| Compound | Symmetry | System | Theory | Remark | Result | lab value |
|---|---|---|---|---|---|---|
| Nb1 Rh1 | Pmma | Cu atom occupying a Rh lattice site (site 1 of 2), 1 in 12 | rev-vdW-DF2 | doubtful: it includes the strain energy of another functional's geometry | substitution energy E_sub 0.99 eV | - |
| Ba2 C2 Cl1 | C2/c | - | SCAN | doubtful: it includes the strain energy of another functional's geometry | ΔEf -1.02 eV per atom | - |
| Ge1 Ni1 Zr4 (100) surface | I422 | 9.7 Å film | HSEsol | - | DOS near EF (about ±0.2 eV) 0.891 states/eV per atom | - |
| InGa2Al2N5 | Imm2 | neutral Ga-on-Al antisite, 30-atom cell | DFT-HSE06 | - | avg. 1NN radial relaxation around the defect (+ outward, − inward) 0.050 Å; maximum change in position of a host atom 0.051 Å | - |
| Au3 Pt1 | P-6m2 | Pd atom occupying a Pt lattice site, 1 in 9 | DFT (LDA) | doubtful | DOS near EF (about ±0.4 eV) 0.428 states/eV per atom | - |
| kotulskite (PdTe) | - | - | DFT-HSE06 | doubtful | DOS near EF (about ±0.4 eV) 0.360 states/eV per atom | - |
| Al1 Ga2 In2 N5 | Cm | - | RS-DDH | - | calculated width of the largest electronic gap close to EF 2.038 eV; calculated energy of the lowest unoccupied state relative to the highest occupied state 2.038 eV | - |
| C2 Cs1 Pt1 Rb1 (11-20) surface | P3m1 | 5.5 Å film | MACE-MPA-0 (machine-learned potential) | - | surface energy γ 0.13 J m⁻² | - |
| Ge2 Ni2 Zr1 (100) surface | I4/mmm | 5.7 Å film | DFT-r2SCAN | - | vacuum work function 4.50 eV | - |
| Co1 Fe1 Ni3 (110) surface | I4mm | 6.9 Å film | DFT-HSE06 | doubtful: the cells may be in different spin or electronic states, so their differences needn't come from the stated change | DOS near EF (about ±0.2 eV) 0.225 states/eV per atom; spin polarization P close to the Fermi level -5.36 %; highest spin moment of any atom 3.333 μ_B | - |
| 3C-SiC | F-43m | Mn substituting for Si, 1 in 16 | DFT-r2SCAN | - | a-axis lattice constant 4.368 Å; average distance from the dopant site to its 4 nearest neighbors 1.964 Å; ΔV_atom/V_atom 0.814 % | - |
| Mo3 V3 W2 (010) surface | Immm | 10.9 Å film | N12 | - | DOS near EF (about ±0.2 eV) 0.777 states/eV per atom | - |
| HfTeSe4 | C2/m | sheet, 2 layers | r2SCAN+D3(BJ) | - | mh* (harmonic average over directions) 0.223 mₑ | - |
| Ni1 P1 Sc1 (001) surface | Pnma | 7.0 Å film | WC | - | vacuum work function 2.41 eV | - |
| Sn3 Sr2 Zn5 | P4mm | - | DFT-r2SCAN | - | a-axis lattice constant 4.478 Å; length of lattice vector c 11.59 Å | - |
| Heusler DyPd2In | - | - | DFT-PBEsol | - | V/N 18.8 Å³ per atom | volume = 18.97 Å³/atom (diffraction) |